DFT results

Ta2Pb [I4/mmm] was studied in DFT (r2SCAN), where its volume equals 19.8 Å³ per atom.
AlInTe₃ [Cc] was studied in hybrid DFT (HSE06), where its computed smallest direct gap equals 1.841 eV.
InGaSe2 [R-3m] was studied in PET-OMAD-S (machine-learned potential) (remark: without LO-TO splitting), where its top optical phonon equals 147 cm⁻¹.
Within PET-OMat-S (machine-learned potential), Cd₄Hg₂TeSSe₄ [Cm] is found to have a volume of 30.6 Å³ per atom.
Within DFT (r2SCAN), BeNbOsGa [F-43m] is found to have a volume of 13.9 Å³ per atom.
RbBr₂ [I4/mmm] was studied in optB88-vdW, where its lowest optical phonon at the zone centre (negative if imaginary) equals 22.20 cm⁻¹.
Within hybrid DFT (HSE06), Rh₂TaZr [P4/mmm] is found to have an energy of formation of -0.73 eV per atom.
Within DFT (PBEsol), Zn₃Cd₂Se₅ [I4̄m2] is found to have a volume of 24.5 Å³ per atom.
CrV₄ [R3̄m] was studied in DFT (PBEsol), where its density of states within about 0.2 eV of the Fermi level equals 1.367 states/eV per atom, its shear modulus (Hill average) equals 39.66 GPa, its Young's modulus (Hill average) equals 112.0 GPa, its elastic constant C11 equals 257.7 GPa, its elastic constant C12 equals 188.2 GPa and its elastic constant C13 equals 186.1 GPa.
Within DFT (PBEsol), Zn₃MgO₄ [P3m1] (under uniaxial strain of +2.25% in the [0001] direction) is found to have an energy relative to the unstrained cell of 2.188 meV/atom and a uniaxial stress, positive in tension of 3.145 GPa.
CaO2 [C2/c] was studied in DFT (PBEsol), where its static permittivity equals 9.7.
Within DFT (r2SCAN), Zn₇HgS₄Se₄ [P3m1] is found to have an energy of formation of -0.81 eV per atom.
Lu3RhNi2 [P4/mmm] was studied in HSE12s, where its computed band gap equals 0.00 eV.
Experimentally, AlFe2B2 (Cmmm) has a volume of 9.28 Å³/atom (diffraction). Within OFR2, AlFe₂B₂ MAB phase is found to have a volume of 9.0 Å³ per atom.
InSc₃O [Pm3̄m] was studied in r2SCAN+rVV10, where its volume equals 17.3 Å³ per atom.
Within hybrid DFT (HSE06), ZnCaSi [Imma] (remark: without LO-TO splitting) is found to have a top optical phonon of 254 cm⁻¹.
At₂Br [C2] was studied in r2SCAN+D3(BJ) (remark: without LO-TO splitting), where its top optical phonon equals 163 cm⁻¹.
CrVSe₄ [P2/m] was studied in r2SCAN+rVV10 (remark: doubtful: two programs disagree under rVV10), where its density of states within about 0.4 eV of the Fermi level equals 0.511 states/eV per atom, its spin polarisation near the Fermi level equals 68.48 % and its energy of mixing from VSe2 and CrSe2 in the P-3m1 structure equals 7.844 meV/atom.
Within r2SCAN+rVV10, Heusler GaMnFe₂ (remark: not the ground state) is found to have a volume of 12.3 Å³ per atom.
Li2GaAlO4 [I-4] was studied in hybrid DFT (HSE06), where its density equals 3.479 g/cm³, its mean distance to the nearest neighbour equals 1.832 Å, its lattice constant a equals 4.431 Å, its lattice constant c equals 8.489 Å and its mean distance from the Li site to its 4 nearest neighbours equals 1.985 Å.
Within DFT (PBEsol), Nb₂S₅ [Fdd2] is found to have a mean distance to the nearest neighbour of 2.263 Å, a lattice constant a of 9.334 Å, a lattice constant b of 20.76 Å, a lattice constant c of 8.055 Å and a mean distance from the S site to its first shell of neighbours of 2.317 Å.
Within DFT (LDA), Al₄InP₃As₂ [Imm2] (remark: without LO-TO splitting) is found to have a top optical phonon of 448 cm⁻¹.
Within AM05, LiAuPtTi [I4̄m2] is found to have a computed band gap of 0.00 eV.
SnPd₂Y [Fm3̄m] was studied in hybrid DFT (HSE06) (remark: without LO-TO splitting), where its top optical phonon equals 171 cm⁻¹.